Q: What does MACE-MPA-0 (machine-learned potential) give for Al5InGa2Sb2As6 (Pm) (-2% uniaxial strain along [010])?
A: The atomic volume is 25 Å^3/atom.

Q: What does PET-OMAD-S (machine-learned potential) give for nitratine (NaNO3) (R-3c) (+1.2% biaxial strain in the (0001) plane)?
A: The strain energy is 0.693 meV atom⁻¹ and the average in-plane stress (tensile positive) is 0.724 GPa.

Q: What does PET-OMat-S (machine-learned potential) give for In₂AlGaAs₄ (Pm)?
A: The atomic volume is 26 Å^3/atom.

Task: estimate the PBEsol result for LiMgCl₂ (P4/mmm) (under 10 GPa pressure).
Answer: a-axis lattice constant 4.705 angstrom, unit-cell edge length c 3.099 angstrom, ρ_calc 2.473 g/cc, mean nearest-neighbor separation 2.468 angstrom and ⟨dNN⟩ (Cl site, 2-fold coordination) 2.352 angstrom

Q: What does EAM (force field) give for CoNiCu₂ (P3m1) (remark: without LO-TO splitting)?
A: The highest phonon wavenumber at q = 0 (without LO–TO splitting) is 299 cm⁻¹.

Task: estimate the GFN1-xTB (tight binding) result for GeBi₂Te₄ (R3̄m) (biaxial ε∥ = -1%, (0001) plane).
Answer: atomic volume 28 Å^3/atom
Experimentally, unstrained GeBi2Te4 (R-3m) has a volume of 29.61 Å³/atom (diffraction).

Task: estimate the TPSS result for TaW2MoS8 (P3m1) (remark: doubtful).
Answer: average DOS within approximately ±0.4 eV of the Fermi level 0.171 states/eV per atom

Q: What does MACE-MPA-0 (machine-learned potential) give for ordered Cd₀.₂Zn₀.₈O (Cm) (biaxial ε∥ = -0.8%, (001) plane)?
A: The atomic volume is 13 Å^3/atom.

Task: estimate the PBE result for ordered In₀.₇₅Ga₀.₂₅N (Pm3̄m).
Answer: longitudinal wave velocity of the polycrystalline aggregate 6.111 km s⁻¹, polycrystalline shear wave velocity 3.512 km s⁻¹ and Debye temperature ΘD from the average sound velocity 502.1 K

Task: estimate the EAM (force field) result for WMo5 (P4/mmm) (-1.6% uniaxial strain along [001]).
Answer: strain energy 4.790 meV atom⁻¹ and tension-positive uniaxial stress -6.054 GPa

Task: estimate the PBEsol result for ordered Zr₀.₂₅Ti₀.₇₅Si (Pmmm).
Answer: atomic volume 15 Å^3/atom

Task: estimate the PBE result for Hf₆TaB₇ (C2/m).
Answer: ⟨dNN⟩ (B site, 6-fold coordination) 2.399 angstrom

Q: What does PBE+U give for BaLaNiO₄ (Cmcm)?
A: The largest atomic spin magnetic moment is 1.470 μ_B.

Task: estimate the PBE result for CaFeCoBi₂ (I4̄m2).
Answer: average DOS within approximately ±0.2 eV of the Fermi level 0.882 states/eV per atom, spin polarization around the Fermi energy -56.37 % and largest atomic spin magnetic moment 2.717 μ_B

Q: What does GLLB-SC give for ordered Ga₀.₅Al₀.₅P (P3m1)?
A: The hole effective mass (harmonic mean over directions) is 0.388 m_e.

Q: What does PBE give for SrPbSn₂O₆ (Amm2)?
A: The calculated min. direct gap is 2.135 eV.

Task: estimate the r2SCAN+rVV10 result for NbW₃Se₅Te₃ (Cm) (remark: doubtful).
Answer: average DOS within approximately ±0.4 eV of the Fermi level 0.296 states/eV per atom

Q: What does PBEsol give for a sheet of Bi₂Sb₂S₃Te₂Se (remark: doubtful)?
A: The E_vac − E_CBM is 4.4 eV.

Task: estimate the PBE+U result for CrSnNbO₆ (R3).
Answer: atomic volume 14 Å^3/atom

Q: What does SevenNet-0 (machine-learned potential) give for PbS (Fm-3m) (on the lattice of PbSe)?
A: The VRH shear modulus G is 17.89 GPa, the polycrystalline Young's modulus (Hill) is 45.54 GPa, the elastic stiffness constant C11 is 67.70 GPa, the elastic stiffness constant C12 is 16.15 GPa, the elastic stiffness constant C44 is 13.97 GPa and the isotropic Poisson ratio (VRH) is 0.272.
In the lab, unstrained PbS (Fm-3m) shows a Young's modulus of 70.2 GPa (300 K, ultrasonic pulse-echo), a C12 of 29.8 GPa (300 K), a C44 of 25 GPa (single crystal) and a Poisson's ratio of 0.276 (isotropic average of measured elastic constants). In the lab, unstrained PbS (galena, Fm-3m) shows a shear modulus of 32.6 GPa (293 K) and a C11 of 127 GPa (single crystal, 298 K).

Q: What does LDA give for Y2HfSiO7 (Cm) (+1% uniaxial strain along [001]) (remark: doubtful)?
A: The hole effective mass (harmonic mean over directions) is 1.614 m_e.

Task: estimate the PBE+D3 result for Zn₂SnGeO₆ (R3) (remark: doubtful).
Answer: hole effective mass (harmonic mean over directions) 2.447 m_e

Task: estimate the HSE06@PBE result for Cs₂Al₂SO₃ (R3̄m) (under biaxial strain of +1.5% in the (0001) plane, other dimensions fixed).
Answer: calculated band-gap energy 4.4 eV

Task: estimate the PBEsol result for ZrSn3Se8 (R-3m) (remark: doubtful).
Answer: average DOS within approximately ±0.4 eV of the Fermi level 0.268 states/eV per atom

Task: estimate the MACE-MPA-0 (machine-learned potential) result for Ni2GeSi (Pmm2) (+0.8% uniaxial strain along [001]).
Answer: strain energy 0.716 meV atom⁻¹ and tension-positive uniaxial stress 2.296 GPa

Task: estimate the r2SCAN result for hexagonal Ni₂In (P6₃/mmc) (under 6 GPa pressure) (remark: doubtful: the average over energy may be far from the value at the Fermi level itself, and can even change the other way).
Answer: average DOS within approximately ±0.2 eV of the Fermi level 0.623 states/eV per atom

Q: What does PBEsol give for WSnS₄ (Cmmm) (lattice fixed to that of VSnS₄)?
A: The mean nearest-neighbor separation is 2.380 angstrom and the ⟨dNN⟩ (W site, 6-fold coordination) is 2.364 angstrom.

Q: What does PBEsol give for CaCdZnO₃ (P3m1) (biaxial ε∥ = -4.5%, (0001) plane)?
A: The strain energy is 26.06 meV atom⁻¹ and the average in-plane stress (tensile positive) is -6.323 GPa.

Q: What does HSE06@PBE give for a sheet of GaSe?
A: The calculated band-gap energy is 3.0 eV.

Task: estimate the PBEsol result for Sr₂HfZrO₆ (Amm2).
Answer: atomic volume 14 Å^3/atom

Task: estimate the SevenNet-l3i5 (machine-learned potential) result for PtTiN₂ (R3̄m) (remark: doubtful: it relaxed to a cell whose proportions differ from the given one's by over 8%; without LO-TO splitting).
Answer: highest phonon wavenumber at q = 0 (without LO–TO splitting) 566 cm⁻¹

Q: What does PBE give for cubic Laves phase LuCo2 (Fd-3m)?
A: The net magnetization is 0.6 μB/atom.